DFT results

r2SCAN+rVV10 gives YAsO3 (P-1, triclinic) an energy of formation of -2.67 eV per atom.
vdW-DF-cx gives ZrCu2Br6 (R-3, rhombohedral) an energy of formation of -0.85 eV per atom.
r2SCAN gives SnTi3LaSb3 (Fmmm, orthorhombic) an energy of formation of -0.73 eV per atom.
r2SCAN gives Cu4HgCdS4 (C2) an energy of formation of -0.32 eV per atom.
r2SCAN gives BiCd2O6P (Cmc21, orthorhombic) an energy of formation of -1.80 eV per atom.
r2SCAN predicts that CaPF7 (P-1, triclinic) has an energy of formation of -3.30 eV per atom.
r2SCAN gives BaLa2ZnO5 (I4/mcm) an energy of formation of -3.07 eV per atom.
r2SCAN predicts that B2 RhAl (Pm-3m) has an energy of formation of -1.17 eV per atom. In the lab, RhAl (Pm-3m) shows a formation enthalpy of -212.7 kJ/mol, or -1.102 eV/atom (powder, direct synthesis calorimetry).